DFT results

According to r2SCAN, YV6S8 (P2/m) has a maximum atomic magnetic moment μ<sub>max</sub> of 2.21 μ_B, a spontaneous magnetization of 0.00 T and an energy of the lowest non-ferromagnetic order relative to the ferromagnetic state of -151.1 meV per magnetic atom.
At the r2SCAN level, MnPd5Cd4 (P4/mmm) shows a maximum atomic magnetic moment μ<sub>max</sub> of 4.17 μ_B, a spontaneous magnetization of 0.00 T, a magnitude of the spin polarisation P at the Fermi energy of 0.00 % and an energy of the lowest non-ferromagnetic order relative to the ferromagnetic state of -82 meV per magnetic atom.
At the r2SCAN level, Y<sub>3</sub>PuGe<sub>3</sub> (R3c) shows a maximum atomic magnetic moment μ<sub>max</sub> of 4.90 μ_B, a spontaneous magnetization of 0.00 T, a magnitude of the spin polarisation P at the Fermi energy of 0.00 % and an energy of the lowest non-ferromagnetic order relative to the ferromagnetic state of -4 meV per magnetic atom.
According to r2SCAN, Fe<sub>10</sub>Ga<sub>3</sub>Sb<sub>4</sub> (P6<sub>3</sub>/m) has a maximum atomic magnetic moment μ<sub>max</sub> of 2.75 μ_B, a spontaneous magnetization of 1.10 T, a magnitude of the spin polarisation P at the Fermi energy of 31 % and an energy of the lowest non-ferromagnetic order relative to the ferromagnetic state of 5 meV per magnetic atom.
According to r2SCAN, Fe4CoSb4 (I4/m) has a maximum atomic magnetic moment μ<sub>max</sub> of 2.74 μ_B, a spontaneous magnetization of 0.81 T, a magnitude of the spin polarisation P at the Fermi energy of 6 % and an energy of the lowest non-ferromagnetic order relative to the ferromagnetic state of 17 meV per magnetic atom.
At the r²SCAN+U level, V3(PO4)2 (Cmce) shows a maximum atomic magnetic moment μ<sub>max</sub> of 2.19 μ_B, a spontaneous magnetization of 0.00 T and an energy of the lowest non-ferromagnetic order relative to the ferromagnetic state of -207 meV per magnetic atom.
According to r2SCAN, Ir<sub>2</sub>Ga<sub>2</sub>Al (I4/mmm) (remark: the magnetic order is undecided) has a maximum atomic magnetic moment μ<sub>max</sub> of 0.37 μ_B, a spontaneous magnetization of 0.13 T, a magnitude of the spin polarisation P at the Fermi energy of 27 % and an energy of the lowest non-ferromagnetic order relative to the ferromagnetic state of 0.0 meV per magnetic atom.
According to r2SCAN, Mn<sub>3</sub>Nb<sub>8</sub>O<sub>16</sub> (P-1) has a maximum atomic magnetic moment μ<sub>max</sub> of 4.03 μ_B, a spontaneous magnetization of 0.00 T and an energy of the lowest non-ferromagnetic order relative to the ferromagnetic state of -23 meV per magnetic atom.
At the r2SCAN level, Cs<sub>5</sub>Ge<sub>3</sub> (Amm2) shows a maximum atomic magnetic moment μ<sub>max</sub> of 0.07 μ_B, a spontaneous magnetization of 0.00 T and a magnitude of the spin polarisation P at the Fermi energy of 0.00 %.
At the r2SCAN level, Ag<sub>4</sub>MgNi<sub>3</sub>O<sub>8</sub> (R-3m) (remark: the magnetic order is undecided) shows a maximum atomic magnetic moment μ<sub>max</sub> of 0.87 μ_B, a spontaneous magnetization of 0.00 T, a magnitude of the spin polarisation P at the Fermi energy of 81 % and an energy of the lowest non-ferromagnetic order relative to the ferromagnetic state of -5 meV per magnetic atom.
Experiment gives CoTiO3 (R-3) an ordered moment of 3.08 μB (for Co, at 1.5 K, by neutron diffraction, on a powder). According to r²SCAN+U, CoTiO3 (R-3) has a maximum atomic magnetic moment μ<sub>max</sub> of 2.59 μ_B, a spontaneous magnetization of 0.00 T and an energy of the lowest non-ferromagnetic order relative to the ferromagnetic state of -3 meV per magnetic atom.
At the r²SCAN+rVV10 level, PbAu7TcSb7F48 (P1) (remark: the magnetic order is undecided) shows a maximum atomic magnetic moment μ<sub>max</sub> of 1.64 μ_B, a spontaneous magnetization of 0.04 T and an energy of the lowest non-ferromagnetic order relative to the ferromagnetic state of 0.0 meV per magnetic atom.
According to r2SCAN, Mn<sub>2</sub>Fe<sub>9</sub>Hg<sub>3</sub> (P4/mmm) (remark: the magnetic order is undecided) has a maximum atomic magnetic moment μ<sub>max</sub> of 3.74 μ_B, a spontaneous magnetization of 0.00 T, a magnitude of the spin polarisation P at the Fermi energy of 0.00 % and an energy of the lowest non-ferromagnetic order relative to the ferromagnetic state of -1 meV per magnetic atom.
At the r²SCAN+U level, La15Cu16O45(BO3) (Cm) shows a maximum atomic magnetic moment μ<sub>max</sub> of 0.80 μ_B and a spontaneous magnetization of 0.00 T.
At the r2SCAN level, Cu3Ta4O12 (R32) (remark: the magnetic order is undecided) shows a maximum atomic magnetic moment μ<sub>max</sub> of 0.29 μ_B, a spontaneous magnetization of 0.05 T, a magnitude of the spin polarisation P at the Fermi energy of 100 % and an energy of the lowest non-ferromagnetic order relative to the ferromagnetic state of 0.0 meV per magnetic atom.
At the r²SCAN+rVV10 level, Hg<sub>10</sub>GeTcSe<sub>4</sub>S<sub>8</sub> (Pc) shows a maximum atomic magnetic moment μ<sub>max</sub> of 2.95 μ_B, a spontaneous magnetization of 0.00 T and an energy of the lowest non-ferromagnetic order relative to the ferromagnetic state of -26 meV per magnetic atom.
According to r2SCAN, NiZr<sub>2</sub>N<sub>2</sub>Se<sub>2</sub> (R-3m) has a maximum atomic magnetic moment μ<sub>max</sub> of 1.37 μ_B, a spontaneous magnetization of 0.00 T and an energy of the lowest non-ferromagnetic order relative to the ferromagnetic state of -5 meV per magnetic atom.
According to r2SCAN, Zr<sub>3</sub>FeSb<sub>3</sub> (Cmc2<sub>1</sub>) has a maximum atomic magnetic moment μ<sub>max</sub> of 2.35 μ_B, a spontaneous magnetization of 0.00 T, a magnitude of the spin polarisation P at the Fermi energy of 0.00 % and an energy of the lowest non-ferromagnetic order relative to the ferromagnetic state of -32 meV per magnetic atom.
According to PBEsol, Zr30Ag5In12Ga (I422) (remark: the magnetic order is undecided) has a maximum atomic magnetic moment μ<sub>max</sub> of 0.21 μ_B, a spontaneous magnetization of 0.09 T, a magnitude of the spin polarisation P at the Fermi energy of 15 % and an energy of the lowest non-ferromagnetic order relative to the ferromagnetic state of 1 meV per magnetic atom.
According to r²SCAN+U, V<sub>7</sub>SiO<sub>20</sub> (P-1) has a maximum atomic magnetic moment μ<sub>max</sub> of 0.37 μ_B, a spontaneous magnetization of 0.00 T and an energy of the lowest non-ferromagnetic order relative to the ferromagnetic state of -10 meV per magnetic atom.
At the r2SCAN level, Sr<sub>2</sub>YCu<sub>3</sub>O<sub>7</sub> (Pmmm) shows a maximum atomic magnetic moment μ<sub>max</sub> of 0.38 μ_B, a spontaneous magnetization of 0.00 T, a magnitude of the spin polarisation P at the Fermi energy of 0.00 % and an energy of the lowest non-ferromagnetic order relative to the ferromagnetic state of -19 meV per magnetic atom.
At the r²SCAN+U level, MgCo<sub>3</sub>Al<sub>8</sub>O<sub>16</sub> (P-4m2) shows a maximum atomic magnetic moment μ<sub>max</sub> of 2.49 μ_B, a spontaneous magnetization of 0.00 T and an energy of the lowest non-ferromagnetic order relative to the ferromagnetic state of -8 meV per magnetic atom.
According to r2SCAN, Lu4TaC4 (C2/m) (remark: the magnetic order is undecided) has a maximum atomic magnetic moment μ<sub>max</sub> of 0.04 μ_B, a spontaneous magnetization of 0.07 T and a magnitude of the spin polarisation P at the Fermi energy of 53 %.
At the r2SCAN level, Co<sub>5</sub>Pt<sub>4</sub> (C2/m) shows a maximum atomic magnetic moment μ<sub>max</sub> of 2.15 μ_B, a spontaneous magnetization of 1.10 T, a magnitude of the spin polarisation P at the Fermi energy of 61 % and an energy of the lowest non-ferromagnetic order relative to the ferromagnetic state of 29.4 meV per magnetic atom.